First-principles data

compound	space group	case	experiment	method	remark	result
NaSr3BiO6	R-3c	+2.4% uniaxial strain along [1-100], other dimensions held	-	DFT (PBE)	doubtful	direction-averaged hole mass m$_h$ (harmonic mean) 2.633 mₑ
monoclinic Pd$_2$IrPtGe$_4$	Pm, #6	-	-	MACE-MPA-0 (machine-learned potential)	without LO-TO splitting	highest-frequency Γ mode without LO–TO splitting 222 1/cm
WMoTe$_4$	-	free-standing 2D crystal	-	HSE06 hybrid DFT	-	calculated VBM–CBM gap 1.63 eV
PbFCl-type YOCl	-	+3% (001) biaxial strain	-	mBJ	-	calculated VBM–CBM gap 5.89 eV
CaCl2-type CaBr$_2$	Pnnm, #58	-	volume 32.74 Å³/atom (diffraction)	PBE+D3(BJ)	-	volume per atom 32.0 A^3/atom
rock-salt HfC	Fm$\bar{3}$m, #225	-	bulk modulus 243 GPa (rock salt, single crystal, from measured single-crystal elastic constants)	PET-MAD-S 1.6 (machine-learned potential)	-	bulk modulus K 220 GPa
tetragonal LaLuGa$_2$O$_6$	P4/mmm, #123	-	-	DFT (PBE)	-	effective mass of electrons 0.58 mₑ
cubic CuAlCr$_4$S$_8$	F$\bar{4}$3m, #216	+1% strain applied along the [111] axis	-	SevenNet-0 (machine-learned potential)	-	volume per atom 17.7 A^3/atom
TiBiAl2O6	R3	-	-	SevenNet-0 (machine-learned potential)	-	bulk modulus K 152 GPa
BaNi2GeAs	Cm	-	-	PET-OMat-S (machine-learned potential)	-	relative energy vs. the C2/m ordering with 44% heteroatomic pairs -3.168 meV/atom
RuCu	P-6m2	-	-	DFT-LDA	-	electronic DOS in a window of about ±0.2 eV centered on the Fermi energy 1.232 states/eV per atom; Fermi-surface average of v$_F$ 3.678 10⁵ m/s
fcc La	Fm-3m	-	volume 37.30 Å³/atom (diffraction)	DFT (PBEsol)	-	volume per atom 33.7 A^3/atom
Ge4SSeTe2	Pm	-	-	rev-vdW-DF2	-	heat of formation -0.17 eV per atom
orthorhombic GdAg$_6$Ge$_4$	Amm2, #38	-	-	PBE+U	-	magnetic moment 0.00 μB/atom
tetragonal Ni$_2$MoO$_6$	P4$_2$/mnm, #136	-	-	PBE+U	-	volume per atom 10.5 A^3/atom
hexagonal RhCo$_3$	P$\bar{6}$m2, #187	+3.6% [0001] uniaxial strain, lateral dimensions fixed	-	DFT (PBEsol)	-	average nearest-neighbor distance 2.498 Å; minimum first-shell coordination distance d$_{min}$ of Co 2.480 Å; longest Co–X distance (X = first-shell neighbor) 2.617 Å